Computed values

Q: What does r²SCAN give for HfRu₂B₂ [I4/mmm]?
A: The volume is 12.0 Å³ per atom.

Task: estimate the GGA-PBEsol result for CuBiW2O8 [P1] (-1% biaxial strain in the (001) plane).
Answer: volume 13.2 Å³ per atom
Experimentally, unstrained CuBiW2O8 (P1) has a volume of 13.12 Å³/atom (diffraction).